DFT results

VSi2 in I4/mmm, on the lattice of VGe2
functional: HSE06
mean density of states in a window of roughly ±0.2 eV centred on EF: 0.345 states/eV per atom
average Fermi velocity: 6.255 10⁵ m/s
G_Hill: 99.81 GPa
E_VRH: 224.3 GPa
elastic tensor component C11: 172.3 GPa
elastic tensor component C12: 94.99 GPa
experiment: unstrained VSi2 (P6222): shear modulus 147.9 GPa (single crystal, Hill average of measured single-crystal elastic constants), Young's modulus 331 GPa

SrAu2Ga2 in P4/nmm
functional: HISS+SOC
mean density of states in a window of roughly ±0.2 eV centred on EF: 0.352 states/eV per atom